First-principles data

## orthorhombic MnFePtNi (space group Pmmm), +1.6% biaxial strain in the (010) plane
PBE results
V/N: 13.3 Å³/atom

## cubic Ta3Fe2Ge (space group Fd-3m)
PBE results
max. atomic spin moment ms: 0.560 μB

## monoclinic In3Al3P4As2 (space group Cm), +1.6% biaxial strain in the (010) plane
PBEsol results
maximum first-shell bond length around phosphorus: 2.600 Å
strain perpendicular to the (010) plane: -1.080 %

## cubic vanadium(IV) oxide (space group Fm-3m)
r2SCAN results
bulk modulus K: 274 GPa
observed: VO2 (monoclinic M1, P21/c): bulk modulus 194 GPa (single crystal, 300 K, single-crystal XRD equation of state)